At the GGA-PBEsol level, CGeSi2 (P-4m2) shows a volume of 15.1 Å³/atom.

At the r²SCAN level, ordered Hf0.75Zr0.25O2 (Cmmm) (at 5 GPa) shows a volume of 10.5 Å³/atom.

According to RPBE, β-strontium disilicide (I4_1/amd) (+3% biaxial strain parallel to (110)) has a volume of 24.9 Å³/atom. Experimentally, unstrained SrSi2 (I41/amd) has a volume of 22.63 Å³/atom (diffraction).

At the WC level, Au2ZnSnO4 (P-3m1) shows a volume of 14.1 Å³/atom.

According to revTPSS, In2PSb (P3m1) has a volume of 30.3 Å³/atom.

At the MACE-MPA-0 (machine-learned potential) level, spinel cadmium aluminate (uniaxially strained by +1.6% along [001]) shows a volume of 10.8 Å³/atom.

At the GGA-PBEsol level, BiVO4 (Cmmm) shows a volume of 12.7 Å³/atom. Experiment gives BiVO4 (Pbcn) a volume of 13.44 Å³/atom (diffraction).

At the SevenNet-0 (machine-learned potential) level, BiInO2Se (I4mm) shows a volume of 17.6 Å³/atom.

According to SevenNet-l3i5 (machine-learned potential), Ba2O6TiZr (Fm-3m) has a volume of 14.2 Å³/atom.

At the GGA-PBE level, AlGa2InSb4 (Cm) (at 6 GPa) shows a volume of 28.3 Å³/atom.

According to CHGNet 0.3.0 (machine-learned potential), Zr3Mn8Si (P3m1) (+1.2% uniaxial strain along [0001]) has a volume of 13.7 Å³/atom.

At the GGA-PBEsol level, AlO7ScSi2 (C2) shows a volume of 10.5 Å³/atom.

At the GGA-PBEsol level, Ag2N3PRb2Ti2 (Fmm2) shows a volume of 20.4 Å³/atom.

According to GGA-PBE, ordered Hf0.25Ti0.75Si2 (C222) has a volume of 14.7 Å³/atom.

According to r²SCAN, cubic aluminum antimonide (+1.5% biaxial strain parallel to (001)) has a volume of 29.9 Å³/atom. When unstrained AlSb (F-43m) is measured, the volume is 28.86 Å³/atom (diffraction).

According to SCAN, cubic lead zirconium oxide (Pm-3m) has a volume of 14.3 Å³/atom. As measured, PbZrO3 (Pbam) has a volume of 14.25 Å³/atom (300 K, diffraction).

According to PBE+D3, Cs2SeBr6 (Fm-3m) has a volume of 36.8 Å³/atom.

According to PET-OMAD-S (machine-learned potential), In3N7Sc4 (R-3m) (+1% biaxial strain parallel to (0001)) has a volume of 11.9 Å³/atom.

According to rev-vdW-DF2, AlGe2SbSe5 (P3m1) has a volume of 23.4 Å³/atom.

According to WC, rock-salt vanadium monocarbide has a volume of 8.8 Å³/atom. As measured, it has a volume of 9.14 Å³/atom (diffraction).

At the GGA-PBE level, C2HfSi (R3m) shows a volume of 13.4 Å³/atom.

According to GGA-PBE, AsFeZr (Pnma) has a volume of 15.3 Å³/atom.

According to GGA-PBE, Si8Sr3Y (R32) has a volume of 22.8 Å³/atom.

According to SevenNet-l3i5 (machine-learned potential), thallium metavanadate (Pbcm) has a volume of 18.3 Å³/atom.